First-principles data

We ran HSE06 hybrid DFT on MoWS4 (P-6m2, no. 187) (+0.5% biaxial strain parallel to (0001)) and found that its computed min. direct gap is 1.936 eV. Experimentally, unstrained MoWS4 (alloy, P63/mmc) has a smallest direct gap of 1.92 eV (80 K, reflectance).

When Cd2Mg3Se3Te2 (R3m, no. 160) is calculated with PBE+D3, the computed min. direct gap is 0.616 eV.